First-principles data

| Formula | Space group | System | Method | Remark | Calculated VBM–CBM gap [eV] | experiment |
|---|---|---|---|---|---|---|
| KLa2MnO5 | Immm | spins 120° spiral | hybrid DFT (HSE06) | doubtful | 1.67 | - |
| ZrTi2N3 | I4/mmm | - | TPSS | - | 0.00 | - |
| LaMnIn5 | P4/mmm | +1% biaxial strain parallel to (100), zero out-of-plane strain | rMS-RPBEl | - | 0.00 | - |
| GeSe | Pm-3m | - | DFT (PBEsol) | - | 0.00 | GeSe (Pnma): band gap = 1.2 eV (optical) |
| BaTiP2 | Cmcm | - | DFT (PBEsol) | - | 0.00 | - |
| PtCoNi | P3m1 | - | PBEsol+SOC | - | 0.00 | - |
| BaSrYTaO6 | I-4 | - | DD-PBE0 | - | 5.75 | - |
| FrRbK2Cl4 | P2/m | at the lattice parameters of CsRbK2Cl4 | DFT (r2SCAN) | - | 5.34 | - |
| Sr2Cr3As2O2 | I4/mmm | treated as non-magnetic | WC | - | 0.00 | - |
| C2H9N5S7 | P-1 | - | HSE06+D3(BJ) | - | 1.45 | - |
| MoB | I41/amd | +3% uniaxial strain along [001] | DFT (PBEsol) | - | 0.00 | unstrained MoB (α, I41/amd): band gap = 0 eV (metallic, no gap) |
| WAlO4 | Cmmm | +0.75% uniaxial strain along [010] | r2SCAN-L | - | 0.00 | - |